Hf1 O8 Si2 Zr1 (#119) by HSE06@PBE → theoretical band gap 6.8 eV
Ge7Si (P3m1), -1.5% uniaxial strain along [11-20] by GGA-PBEsol (remark: doubtful: the gap is so narrow that the bands may be crossed or inverted) → theoretical band gap 0.0 eV
Ge1 Si3 (#160), biaxially strained by -1.5% in the (0001) plane by HSE06@PBE → theoretical band gap 0.9 eV
Bi1 Fe2 O6 Ti1 (#146) by GGA-PBE → theoretical band gap 0.0 eV
Ba2 Hf1 O4 (#139), [001] axis strained uniaxially by -3% by GW (G0W0 from PBEsol) (remark: doubtful: the step to a band edge, which was taken from another method's bands, may not hold here) → theoretical band gap 5.0 eV
wurtzite aluminium antimonide, +2.4% (0001) biaxial strain, out-of-plane dimension fixed by r²SCAN → theoretical band gap 1.1 eV; vs expt.: unstrained AlSb (F-43m): band gap 1.68 eV (27 K)
Al1 Hf1 N2 Y1 Zr3 (#156), at 5 gigapascals by optB88-vdW → theoretical band gap 0.0 eV
CaCdZnS3 (P3m1), +2% biaxial strain in the (0001) plane by BLYP → theoretical band gap 1.4 eV
Al1 La2 O6 Sc1 (#148), biaxially strained by +2% in the (0001) plane by GGA-PBEsol → theoretical band gap 4.1 eV
indium orthovanadate (#88) by HSE → theoretical band gap 3.1 eV
Ga1 Lu1 O3 (#194), biaxially strained by +1% in the (0001) plane by HSE06@PBE → theoretical band gap 4.4 eV
C1 K6 Se1 (#187), at 12 gigapascals by GGA-PBE → theoretical band gap 0.0 eV
Ag3 Cu3 Sn2 (#25), biaxially strained by -1.5% in the (100) plane by GGA-PBE → theoretical band gap 0.0 eV
Ge4 Sc1 V1 (#22), biaxially strained by +1% in the (010) plane by DFT-LDA → theoretical band gap 0.0 eV
Hg3Zn5S8 (P3m1), +2% biaxial strain in the (0001) plane by HSE06@PBE → theoretical band gap 1.4 eV
Li2BiNbO6 (R-3), at 6 GPa by HSE06@PBE → theoretical band gap 3.0 eV
lutetium orthotantalate (#115) by HSE06@PBE → theoretical band gap 4.5 eV
CsHClF (Ima2), -1% biaxial strain in the (010) plane by HSE06@PBE → theoretical band gap 6.7 eV
L12 Ni3Pt (Pm-3m) by SCAN → theoretical band gap 0.0 eV
Be1 Cu1 O2 (#122) by vdW-DF-cx → theoretical band gap 0.0 eV
chalcopyrite silver indium ditelluride by TASK → theoretical band gap 1.0 eV; vs expt.: band gap 0.96 eV
Ag2 Ga1 Lu1 O4 (#2), C2/m atomic arrangement by PBEsol0 → theoretical band gap 3.1 eV
Au4Ag2Pd3Sb3 (P3m1) by GGA-PBE → theoretical band gap 0.0 eV
ScAlN2 (P4/mmm), +2.4% biaxial strain in the (100) plane by HSE → theoretical band gap 1.7 eV
C1 N1 Zr3 (#161) by LDA (VWN) → theoretical band gap 0.0 eV
cerium(III) oxychloride (#67) by GGA-PBE (remark: doubtful: the gap is so narrow that the bands may be crossed or inverted) → theoretical band gap 0.0 eV; vs expt.: CeOCl (P4/nmm): band gap 3.05 eV (optical)
CsInP2S6 (Imm2) by HSE → theoretical band gap 2.1 eV
Ge2 O6 Sn1 Ti1 (#123) by revPBE → theoretical band gap 1.4 eV
WMoS4, sheet, on the lattice of WMoSe4 by HSE03 → theoretical band gap 1.4 eV
Nb3 Ni1 Si4 (#6) by GGA-PBE → theoretical band gap 0.0 eV
Al3 Ga1 In2 P6 (#115) by HSE06@PBE → theoretical band gap 2.2 eV
silver chromium diselenide (#160), magnetic moments reversed on every other (10-11) plane by DFT-LDA → theoretical band gap 0.3 eV; vs expt.: AgCrSe2 (ordered layered phase, R3m): band gap 0.5 eV (single crystal, optical conductivity from reflectivity)